formula & symmetry & lab value & functional & result \\
\hline
NiTa2O6 & P42/mnm & ordered moment = 1.6 μB (for Ni, 1.5 K, neutron powder diffraction) & HSE06 hybrid DFT & sizes of the largest moments within atomic spheres (Ni) 1.73 μB \\
LiLa$_{2}$Fe$_{2}$Po$_{2}$O$_{12}$ & P3 & - & HSE06 hybrid DFT & sizes of the largest moments within atomic spheres (Fe) 4.08 μB; sizes of the largest moments within atomic spheres (Po) 0.10 μB; sizes of the largest moments within atomic spheres (O) 0.10 μB \\
NaAgInF6 & P42nm & - & HSE06 hybrid DFT & sizes of the largest moments within atomic spheres (Ag) 0.66 μB \\
C$_{14}$H$_{18}$CuN$_{4}$O$_{14}$ & P$\bar{1}$ & - & HSE06 hybrid DFT & sizes of the largest moments within atomic spheres (Cu) 0.77 μB \\
RuP$_{3}$O$_{9}$ & C2/c & - & HSE06 hybrid DFT & sizes of the largest moments within atomic spheres (Ru) 0.64 μB \\
Ag$_{2}$AsO$_{4}$ & Fddd & - & HSE06 hybrid DFT & sizes of the largest moments within atomic spheres (Ag) 0.27 μB; sizes of the largest moments within atomic spheres (O) 0.11 μB \\
CaTi4Te8 & R-3m & - & HSE06 hybrid DFT & sizes of the largest moments within atomic spheres (Ti) 0.78 μB \\
VWTe4 & Cm & - & HSE06 hybrid DFT & sizes of the largest moments within atomic spheres (V) 1.24 μB; sizes of the largest moments within atomic spheres (W) 0.32 μB \\